DFT results

Ni2Gd3 (P-4c2); DFT-PBE; mean atomic volume: 23.2 A^3/atom; vs lab value: Ni2Gd3 (C2/m): volume = 23.18 Å³/atom (293 K, diffraction)
VTiPb2O6 (Pmm2); r2SCAN+U; B_0: 70 GPa
MoK3F6 (Fm-3m); DFT-r2SCAN; calculated smallest direct gap: 2.43 eV
CsRbAu2 (P-3m1); DFT-PBE; crystallographic density D_x: 5.29 g/cm^3; ΔE vs. competing phases: 34 meV per atom; E_coh: 2.16 eV/atom
PbHf(PO4)2 (C2/m); r2SCAN+rVV10; ΔH_f: -2.71 eV/atom
TiOI (Pmmn), gap: HSE06, wavelength: 589, thickness: 500; r2SCAN+U+rVV10 with independent particles and HSE06's gap, at long wavelengths; static refractive index in the independent-particle approximation: 2.24; IPA birefringence Δn(0) in the static limit: 0.117
PuSiO4 (I41/amd); DFT-r2SCAN; crystallographic density D_x: 7.39 g/cm^3; ΔE vs. competing phases: 44 meV per atom; E_coh: 6.47 eV/atom; vs lab value: density = 7.366 g/cm³ (α, tetragonal)
ZnMgTh6C2 (Fm-3m); DFT-r2SCAN; net magnetization: 0.00 μ_B/atom